Computed values

compound  space group  measured  theory  cell volume per atom [A^3/atom]
cubic Fe20Al3B6  Fm-3m  -  r²SCAN  10.6
orthorhombic YGa4  Imma  -  r²SCAN  18.7
monoclinic Sr2TmTaO6  P21/c  volume = 13.90 Å³/atom (diffraction)  r²SCAN  13.8
Cu2In2Se3S  C2  -  r2SCAN+rVV10  23.3
monoclinic WOI2Br  C2/m  -  HSE  33.5
tetragonal Ag2MgGeTe4  I-4  -  r2SCAN+rVV10  31.4
Ce5V2O12  C2/m  -  r2SCAN+U  13.8
hexagonal Y2NiZnSi2  P-6m2  -  r²SCAN  19.0